[MACE-MPA-0 (machine-learned potential)] MgZnHfO4 [Imma]: mean atomic volume = 11.9 Å3/atom
[r2SCAN+rVV10] C6H14F2N2O10Sn2 [No. 2], P = 3 GPa: mean atomic volume = 8.5 Å3/atom [expt.: C6H14F2N2O10Sn2 (P-1) at ambient pressure: volume = 9.83 Å³/atom (diffraction)]
[HSE06+D3(BJ)] sulfur [No. 136], P = 4 GPa: mean atomic volume = 18.5 Å3/atom [expt.: S (Fddd) at ambient pressure: volume = 25.32 Å³/atom (diffraction)]
[DFT (r2SCAN)] triclinic silver dimolybdate, (100) in-plane biaxial strain of +2% (remark: doubtful: the cell isn't fully relaxed): mean atomic volume = 13.8 Å3/atom [expt.: unstrained Ag2Mo2O7 (P-1): volume = 13.36 Å³/atom (diffraction)]
[DFT (PBEsol)] cadmium hafnate [No. 140]: mean atomic volume = 12.6 Å3/atom
[GFN1-xTB (tight binding)] NbMoSe4 [R3m], at 1.5 GPa: mean atomic volume = 18.2 Å3/atom
[SevenNet-l3i5 (machine-learned potential)] β-Cr2N [P-31m], at 4 GPa: mean atomic volume = 9.7 Å3/atom [expt.: Cr2N (P-31m) at ambient pressure: volume = 9.97 Å³/atom (diffraction)]
[WC] Li4NCl [No. 166], (10-10) in-plane biaxial strain of +1.5%: mean atomic volume = 13.0 Å3/atom
[DFT (PBEsol)] zinc cyanamide [No. 122]: mean atomic volume = 13.0 Å3/atom [expt.: volume = 13.16 Å³/atom (293 K, diffraction)]
[hybrid DFT (HSE06)] Ta4Pd intermetallic [No. 87]: mean atomic volume = 17.5 Å3/atom
[DFT (PBEsol)] FeCo6Sb [P4/mmm]: mean atomic volume = 11.4 Å3/atom
[HSE06+D3] ZrS2Br2 [No. 12]: mean atomic volume = 27.2 Å3/atom
[DFT (r2SCAN)] TiV2C2 (titanium vanadium carbide) [No. 166]: mean atomic volume = 10.6 Å3/atom
[PET-OMat-S (machine-learned potential)] Ta3Cr2 intermetallic [No. 139], (001) in-plane biaxial strain of +3.6%: mean atomic volume = 16.2 Å3/atom
[DFT (r2SCAN)] ErTiSi (erbium titanium silicide) [No. 129] (remark: doubtful: the run may have ended in a false, metastable or unconverged electronic or spin state): mean atomic volume = 20.6 Å3/atom
[DFT (r2SCAN)] V2Hf2C3 [R3m]: mean atomic volume = 11.9 Å3/atom
[PET-OMat-S (machine-learned potential)] Pb3CdSe4 [I4/mmm], I4/mmm order: mean atomic volume = 28.6 Å3/atom
[hybrid DFT (HSE06)] V3FeN (vanadium iron nitride) [No. 63]: mean atomic volume = 10.7 Å3/atom
[SevenNet-0 (machine-learned potential)] CaMgAg2Al2 intermetallic [No. 164] (remark: doubtful: it relaxed to a cell whose proportions differ from the given one's by over 8%): mean atomic volume = 20.6 Å3/atom
[SevenNet-l3i5 (machine-learned potential)] HfRuGe [Pnma], +0.5% biaxial strain in the (100) plane: mean atomic volume = 16.8 Å3/atom
[MACE-MPA-0 (machine-learned potential)] Hg4ZnSe2Te3 [No. 119], (001) in-plane biaxial strain of -1%: mean atomic volume = 32.9 Å3/atom
[MACE-MPA-0 (machine-learned potential)] Hf2ZrTaO8 [Pmm2]: mean atomic volume = 20.7 Å3/atom
[TPSS] Bi2TeO6 [No. 64]: mean atomic volume = 13.6 Å3/atom
[r2SCAN+SOC] Ag2Ir2Ca3SrN2 [No. 69]: mean atomic volume = 20.0 Å3/atom